When ThOSe (P4/nmm) is measured, the band gap is 1.65 eV (single crystal, single-crystal optical absorption).
Q: What does hybrid DFT (HSE06) give for ThOSe [No. 129]?
A: The calculated smallest valence-to-conduction band separation at the same k-point is 1.61 eV.

Q: What does DFT (r2SCAN) give for WMoO6 [No. 1]?
A: The calculated smallest valence-to-conduction band separation at the same k-point is 2.59 eV.

Task: estimate the hybrid DFT (HSE06) result for LaSI [No. 166].
Answer: calculated smallest valence-to-conduction band separation at the same k-point 3.95 eV

Experimentally, SiC (3C, F-43m) has a smallest direct gap of 6.0 eV (298 K).
Task: estimate the hybrid DFT (HSE06) result for 8H-SiC.
Answer: calculated smallest valence-to-conduction band separation at the same k-point 4.44 eV

Task: estimate the hybrid DFT (HSE06) result for Rh2MoO6 [No. 162].
Answer: calculated smallest valence-to-conduction band separation at the same k-point 0.89 eV

Task: estimate the hybrid DFT (HSE06) result for LiScHfO4 [No. 119].
Answer: calculated smallest valence-to-conduction band separation at the same k-point 6.12 eV, density 5.83 g/cc and energy above the lowest-energy combination of other phases 29 meV/atom

Q: What does r2SCAN+rVV10 give for InSiSe3 [R-3]?
A: The calculated smallest valence-to-conduction band separation at the same k-point is 1.72 eV.

Task: estimate the DFT (r2SCAN) result for K2S2O7 [No. 1].
Answer: calculated smallest valence-to-conduction band separation at the same k-point 6.13 eV

Task: estimate the hybrid DFT (HSE06) result for CsRb3(CN2)2 [No. 164].
Answer: calculated smallest valence-to-conduction band separation at the same k-point 3.71 eV

Task: estimate the hybrid DFT (HSE06) result for Rb2Au2ZnAs2 [No. 12].
Answer: calculated smallest valence-to-conduction band separation at the same k-point 2.42 eV

Q: What does hybrid DFT (HSE06) give for K2NiMnTe3 [No. 8]?
A: The calculated smallest valence-to-conduction band separation at the same k-point is 1.32 eV.

Q: What does hybrid DFT (HSE06) give for KPrO2 [No. 166] (remark: 4f levels left out)?
A: The calculated smallest valence-to-conduction band separation at the same k-point is 5.08 eV.

Task: estimate the HSEsol result for ZnBeSe2 [I-42d].
Answer: calculated smallest valence-to-conduction band separation at the same k-point 3.45 eV, density 4.99 g/cc and energy above the lowest-energy combination of other phases 11 meV/atom

Task: estimate the hybrid DFT (HSE06) result for CsMg4Bi3 [No. 63].
Answer: calculated smallest valence-to-conduction band separation at the same k-point 0.63 eV

Q: What does r2SCAN+rVV10 give for RbReNCl5 [I4/mmm]?
A: The calculated smallest valence-to-conduction band separation at the same k-point is 0.83 eV.

Q: What does hybrid DFT (HSE06) give for FrAcSeBr2 [No. 62]?
A: The calculated smallest valence-to-conduction band separation at the same k-point is 3.68 eV.

Q: What does r2SCANh give for Li6NCl3 [No. 160]?
A: The calculated smallest valence-to-conduction band separation at the same k-point is 2.36 eV, the density is 1.73 g/cc and the energy above the lowest-energy combination of other phases is 36 meV/atom.

Task: estimate the DFT (PBE) result for KIF4 [No. 140].
Answer: calculated smallest valence-to-conduction band separation at the same k-point 2.89 eV

Q: What does hybrid DFT (HSE06) give for RbAlSb2 [No. 33]?
A: The calculated smallest valence-to-conduction band separation at the same k-point is 1.76 eV.

In the lab, SrMgF4 (Cmcm) shows a density of 3.9 g/cm³ (X-ray density, X-ray powder diffraction).
Q: What does r2SCAN0 give for SrMgF4 [No. 36]?
A: The calculated smallest valence-to-conduction band separation at the same k-point is 10.50 eV, the density is 3.98 g/cc and the energy above the lowest-energy combination of other phases is 18 meV/atom.

Task: estimate the HSE06+D3 result for Na3Cd2Cl7 [No. 166].
Answer: calculated smallest valence-to-conduction band separation at the same k-point 4.46 eV, density 2.96 g/cc and energy above the lowest-energy combination of other phases 82 meV/atom

In experiments on BeSiN2 (Pna21), the density is 3.24 g/cm³ (298 K, X-ray).
Q: What does hybrid DFT (HSE06) give for orthorhombic BeSiN2?
A: The calculated smallest valence-to-conduction band separation at the same k-point is 6.66 eV, the density is 3.26 g/cc and the energy above the lowest-energy combination of other phases is -141 meV/atom.

Q: What does hybrid DFT (HSE06) give for Ba2PCl [No. 62]?
A: The calculated smallest valence-to-conduction band separation at the same k-point is 1.39 eV.

Task: estimate the DFT (r2SCAN) result for Ba2Ca2Fe4O9 [No. 123].
Answer: calculated smallest valence-to-conduction band separation at the same k-point 0.83 eV

Experiment gives Ga0.2In0.8P (alloy, F-43m) a band gap of 1.54 eV (single crystal, 300 K, direct, absorption).
Q: What does hybrid DFT (HSE06) give for In4GaP5 [No. 4]?
A: The calculated smallest valence-to-conduction band separation at the same k-point is 1.64 eV.

Q: What does hybrid DFT (HSE06) give for IrPSe [No. 146]?
A: The calculated smallest valence-to-conduction band separation at the same k-point is 2.86 eV.

Q: What does hybrid DFT (HSE06) give for Tl4Ca3O9 [C2/m]?
A: The calculated smallest valence-to-conduction band separation at the same k-point is 2.11 eV.

Q: What does hybrid DFT (HSE06) give for BiBr3 [P21/c]?
A: The calculated smallest valence-to-conduction band separation at the same k-point is 3.47 eV.

Task: estimate the r2SCAN+rVV10 result for Na2ZrAs2 [No. 142] (spin-restricted).
Answer: calculated smallest valence-to-conduction band separation at the same k-point 1.05 eV

Q: What does DFT (r2SCAN) give for Mg2InO2(BO3) [Pm]?
A: The calculated smallest valence-to-conduction band separation at the same k-point is 3.09 eV.

Q: What does DFT (r2SCAN) give for PbCuF4 [No. 140]?
A: The calculated smallest valence-to-conduction band separation at the same k-point is 2.00 eV.

When CaSiF6 (phase not stated) is measured, the density is 2.66 g/cm³ (291 K).
Q: What does r2SCAN0 give for CaSiF6 [No. 166]?
A: The calculated smallest valence-to-conduction band separation at the same k-point is 11.60 eV, the density is 3.58 g/cc and the energy above the lowest-energy combination of other phases is 45 meV/atom.